DFT results

Calculations on Mo2SSe3 (space group P3m1) with LDA yield a theoretical smallest direct gap of 1.209 eV. With r2SCAN, we obtain for Sr₂PbTiO₆ (space group I4/m) a theoretical band gap of 2.20 eV. Calculations on MnCoFe6 (space group Pmm2) (at 8 GPa) with PBE yield a density of states within about 0.2 eV of the Fermi level of 1.227 states/eV per atom. As measured, unstrained Ir (Fm-3m) has a volume of 14.15 Å³/atom (diffraction). Calculations on Ir (biaxial ε∥ = -0.75%, (111) plane) with GFN1-xTB (tight binding) yield a volume of 15.1 Å³ per atom. Calculations on CoZrN₂Cl (space group F222) with PBEsol yield a longest distance from Co to its first shell of neighbours of 1.779 Å. With PBE, we obtain for HfMnNi₂In (space group P4₂/mnm) a lattice constant a of 7.041 Å and a lattice constant c of 6.331 Å. Calculations on Cd4CI4 (space group I4/mmm) with r2SCAN yield a density of 6.783 g/cm³, a mean distance to the nearest neighbour of 2.803 Å, a lattice constant a of 5.271 Å, a lattice constant c of 17.08 Å and a mean distance from the I site to its 4 nearest neighbours of 3.223 Å. Calculations on CrScF₅ (space group Immm) with PBEsol yield a density of 3.196 g/cm³, a mean distance to the nearest neighbour of 1.955 Å, a lattice constant a of 3.913 Å, a lattice constant b of 6.500 Å, a lattice constant c of 7.843 Å and a mean distance from the Sc site to its 6 nearest neighbours of 1.994 Å. With LDA, we obtain for Ga₂NSb (space group P3m1) a volume of 17.7 Å³ per atom. Calculations on V₃WC₄ (space group Pm-3m) with MACE-MPA-0 (machine-learned potential) yield a formation energy of -0.31 eV per atom. Calculations on SnSi₂O₆ (space group C222) with SCAN yield a theoretical smallest direct gap of 3.670 eV. Experiment gives ScCu (Pm-3m) a volume of 17.26 Å³/atom (diffraction). Calculations on CsCl-type ScCu with r2SCAN yield a volume of 16.9 Å³ per atom.